Calculated properties

With r2SCAN+D4, we obtain for Hg2O2·H2O (#4) a mean atomic volume of 13.5 Å^3/atom. With r²SCAN, we obtain for BaCaPt (#62) a mean atomic volume of 30.7 Å^3/atom. With r²SCAN, we obtain for CsZnCl3 (#160) a mean atomic volume of 30.1 Å^3/atom. Calculations on RbHClF (#31) with r²SCAN yield a mean atomic volume of 22.7 Å^3/atom. Calculations on Ag2InS2I (#62) with r2SCAN+rVV10 yield a mean atomic volume of 25.9 Å^3/atom. Calculations on LaVFeB6 (#44) with r²SCAN yield a mean atomic volume of 9.7 Å^3/atom. Calculations on NaGaCl4 (P212121) with r2SCAN+rVV10 yield a mean atomic volume of 24.8 Å^3/atom. Calculations on ScMgH4 (#123) with r2SCAN+rVV10 yield a mean atomic volume of 8.8 Å^3/atom. With PBEsol, we obtain for Sc4Pd3Pt (#229) a mean atomic volume of 17.4 Å^3/atom. Calculations on NbRuAs (#189) with r²SCAN yield a mean atomic volume of 15.4 Å^3/atom. With r²SCAN, we obtain for Ca3Sc5Al4 (#123) a mean atomic volume of 24.7 Å^3/atom. Calculations on Hf2O (#164) with r²SCAN yield a mean atomic volume of 15.2 Å^3/atom. With r²SCAN, we obtain for TiVN3 (#9) a mean atomic volume of 14.9 Å^3/atom. With rev-vdW-DF2, we obtain for lithium magnesium nitride (#129) a mean atomic volume of 9.4 Å^3/atom. In experiments on SnTe (Fm-3m), the volume is 31.11 Å³/atom (diffraction). With r²SCAN, we obtain for SnTe (Pm-3m) a mean atomic volume of 29.3 Å^3/atom. Calculations on CuInI4 (#215) with r2SCAN+rVV10 yield a mean atomic volume of 39.0 Å^3/atom.